Simulation summary

Crystal; Space group; System; Functional; Enthalpy of formation [eV/atom]; measured
MgHf₃; P4/nmm; spin polarization neglected; r2SCAN; 0.0; -
LaTiVO₆; Pna2₁; -; r2SCAN; -3.2; -
Ga8O5(BO4)(BO3)3; Cm; -; r2SCAN+rVV10; -2.3; -
SrMgAsF; P4/nmm; -; r2SCAN+rVV10; -2.3; -
CrHfO₅; C2; -; r2SCAN+rVV10; -2.6; -
Ni₃GaP₃; Pmm2; -; r2SCAN+rVV10; -0.5; -
InGeSi; P-3m1; -; r2SCAN; 0.0; -
Sc₂Mg₃Co₃; P-3m1; -; r2SCAN; -0.1; -
AlSn₃Sb₃; P-3m1; -; r2SCAN+rVV10; 0.0; -
Ca₃IrO₅; P4/mmm; -; r2SCAN; -2.2; -
Sc2B3N5; Imm2; -; r2SCAN; -1.4; -
Ca₂SnS₄; Fdd2; -; r2SCAN+rVV10; -1.4; -
Hf₂Se₃; Cc; -; r2SCAN; -1.4; -
Ba₃ScRhBi₄; C2/m; -; r2SCAN; -0.9; -
TlCu₃Ti₂Se₅; Cmcm; -; r2SCAN; -0.7; -
Ti₂TcIr; Fm-3m; -; r2SCAN; -0.9; -
SnCF₈; Pc; -; r2SCAN+rVV10; -2.3; -
GeIrO₃; Pm; -; r2SCAN; -1.3; -
NiRuTe₄; P-1; -; r2SCAN; -0.2; -
HfMnZn₂; P-3m1; -; r2SCAN; -0.2; -
Ca₅VP₄; Pmc2₁; -; r2SCAN; -1.1; -
LiBeBi; P6₃mc; -; r2SCAN+rVV10; -0.1; -
LiCuIn₂Te₄; P222₁; -; r2SCAN+rVV10; -0.5; -
ordered AgInTe₁.₅S₀.₅; C2; -; r2SCAN+rVV10; -0.4; -
Na2PdTe2; Cmc21; -; r2SCAN+rVV10; -0.8; -
Ga₂Te₃; Imm2; -; r2SCAN; -0.4; Ga2Te3 (F-43m): formation enthalpy = -199 kJ/mol (298 K, calorimetry)
RaGeF₆; F-43m; -; r2SCAN; -3.3; -
Sn₃Si₃Bi; P3; -; r2SCAN; 0.1; -
Ca₂Fe₂O₅; P-3m1; -; r2SCAN+U; -2.4; Ca2Fe2O5 (Pnma): formation enthalpy = -2133.8 kJ/mol (298 K)
FeGaGe₂; P4/nmm; -; r2SCAN; 0.1; -
NiAu₂As₂; P-1; -; r2SCAN+rVV10; -0.2; -
1T-ZrTe₂; P-3m1; -; r2SCAN+rVV10; -1.1; formation enthalpy = -294.1 kJ/mol (powder, 298.15 K, fluorine combustion calorimetry)